{"formula": "rock-salt AgCl", "sg": "Fm-3m", "xc": "r²SCAN0", "cell length a [angstrom]": 5.561, "experiment": "a = 5.549 Å (chlorargyrite)"}
{"formula": "ZnB12O14(OH)10", "sg": "No. 14", "xc": "AM05", "cell length a [angstrom]": 11.576, "unit-cell parameter b [angstrom]": 8.633, "cell length c [angstrom]": 8.706, "beta [deg]": 101.67}
{"formula": "calciotantite (CaTa4O11)", "xc": "rVV10", "cell length a [angstrom]": 6.299, "cell length c [angstrom]": 12.415, "experiment": "a = 6.217, c = 12.271 Å (X-ray diffraction)"}
{"formula": "γ-tungstic oxide", "xc": "LAK", "cell length a [angstrom]": 7.330, "unit-cell parameter b [angstrom]": 7.564, "cell length c [angstrom]": 10.612, "beta [deg]": 132.71, "experiment": "a = 7.297, b = 7.528, c = 7.68 Å (monoclinic, powder, P21/n setting, XRD Rietveld refinement, on the paper's own axes)"}
{"formula": "titanium tin carbide MAX phase", "xc": "BLYP", "cell length a [angstrom]": 3.227, "cell length c [angstrom]": 13.947, "experiment": "a = 3.16, c = 13.68 Å"}
{"formula": "Ho-211 (BaHo2CuO5)", "xc": "HSE06+D3", "cell length a [angstrom]": 11.980, "unit-cell parameter b [angstrom]": 5.578, "cell length c [angstrom]": 7.018, "experiment": "a = 12.182, b = 5.663, c = 7.134 Å (diffraction, on the paper's own axes)"}
{"formula": "niobium tin carbide MAX phase", "xc": "r2SCAN", "cell length a [angstrom]": 3.270, "cell length c [angstrom]": 13.770, "experiment": "a = 3.239, c = 13.87 Å (211 MAX phase, hexagonal, powder, 300 K, synchrotron XRD)"}
{"formula": "cristobalite-like boron phosphate", "xc": "HSEsol", "cell length a [angstrom]": 4.354, "cell length c [angstrom]": 6.629, "experiment": "a = 4.345, c = 6.641 Å (low-cristobalite type, 298 K, powder XRD)"}
{"formula": "KB6", "sg": "Pm-3m", "xc": "BEEF-vdW", "cell length a [angstrom]": 4.228, "experiment": "a = 4.232 Å"}
{"formula": "inverse Heusler Fe2CoGa", "xc": "AM05", "cell length a [angstrom]": 5.632}
{"formula": "SeO2 (selenium(IV) oxide)", "sg": "No. 135", "xc": "vdW-DF2", "cell length a [angstrom]": 8.643, "cell length c [angstrom]": 5.311, "experiment": "a = 8.35 Å (tetragonal)"}
{"formula": "perovskite KCuF3", "sg": "I4/mcm", "xc": "optB88-vdW", "cell length a [angstrom]": 5.831, "cell length c [angstrom]": 7.907, "experiment": "a = 4.141 Å (tetragonal polytype, I4/mcm, perovskite subcell)"}
{"formula": "vanadium aluminum carbide MAX phase", "sg": "No. 194", "xc": "PBE0", "cell length a [angstrom]": 2.869, "cell length c [angstrom]": 13.012, "experiment": "a = 2.91, c = 13.14 Å (powder, XRD)"}
{"formula": "AgAlTe2 (silver aluminium telluride)", "sg": "No. 122", "xc": "PBE+D3", "cell length a [angstrom]": 6.324, "cell length c [angstrom]": 12.010, "experiment": "a = 6.296, c = 11.83 Å (chalcopyrite)"}
{"formula": "SbF3", "sg": "Ama2", "xc": "vdW-DF3-opt2", "cell length a [angstrom]": 7.178, "unit-cell parameter b [angstrom]": 7.346, "cell length c [angstrom]": 4.818, "experiment": "a = 7.26, b = 7.46, c = 4.95 Å (diffraction, on the paper's own axes)"}
{"formula": "corundum-type Mg4Nb2O9", "xc": "RPBE", "cell length a [angstrom]": 5.254, "cell length c [angstrom]": 14.290, "experiment": "a = 5.171 Å (Nb2Mn4O9 type)"}